{"compound": "BaCdO2", "space_group": "P3121", "method": "r²SCAN+D3(BJ)", "E_form [eV atom⁻¹]": -2.0}
{"compound": "PbSnZnBeSb4", "space_group": "I-4, No. 82", "method": "HSE06", "E_form [eV atom⁻¹]": 0.0}
{"compound": "ZnRu2W", "space_group": "P4/mmm, No. 123", "method": "r2SCAN", "E_form [eV atom⁻¹]": -0.1}
{"compound": "CuCdMg2S4", "space_group": "R3m, No. 160", "method": "LDA", "E_form [eV atom⁻¹]": -0.9}
{"compound": "Hg8S3SeTe4", "space_group": "P3m1", "method": "PET-OMat-S (machine-learned potential)", "E_form [eV atom⁻¹]": -0.1}
{"compound": "ordered Cu5Sn0.5Ge0.5", "space_group": "C2/m, No. 12", "method": "r²SCAN+SOC", "E_form [eV atom⁻¹]": 0.0}
{"compound": "HfGe5N8", "space_group": "F-43m, No. 216", "method": "SevenNet-0 (machine-learned potential)", "E_form [eV atom⁻¹]": -0.2}
{"compound": "ordered Sn0.2Si0.8C", "space_group": "I-4, No. 82", "method": "LDA", "remark": "doubtful: it includes the strain energy of another functional's geometry", "E_form [eV atom⁻¹]": 0.0}
{"compound": "AlCu2Ti", "space_group": "F-43m, No. 216", "method": "PBEsol", "E_form [eV atom⁻¹]": -0.2}
{"compound": "TeSe2", "space_group": "C2, No. 5", "method": "HSE06+D3(BJ)", "remark": "doubtful: it includes the strain energy of another functional's geometry", "E_form [eV atom⁻¹]": 0.0}
{"compound": "caesium nitrite", "space_group": "Cm, No. 8", "method": "RPA@r²SCAN", "E_form [eV atom⁻¹]": -1.0, "observed": "CsNO2 (Pm-3m): formation enthalpy -85 kcal/mol (298 K)"}
{"compound": "Ag2Ca", "space_group": "Imma, No. 74", "method": "MACE-MPA-0 (machine-learned potential)", "E_form [eV atom⁻¹]": -0.3, "observed": "formation enthalpy -72.31 kJ/mol (KHg2 type, solution calorimetry)"}
{"compound": "AgVO3", "space_group": "R-3", "method": "PBEsol", "E_form [eV atom⁻¹]": -1.7}
{"compound": "AgCa2Sb", "space_group": "Fm-3m, No. 225", "method": "LDA", "E_form [eV atom⁻¹]": -0.7}
{"compound": "CuHgSe2", "space_group": "P3m1, No. 156", "method": "PBEsol", "E_form [eV atom⁻¹]": -0.1}
{"compound": "Zr3HfAl8", "space_group": "P3m1", "method": "HSE06", "remark": "doubtful: it includes the strain energy of another functional's geometry", "E_form [eV atom⁻¹]": -0.6}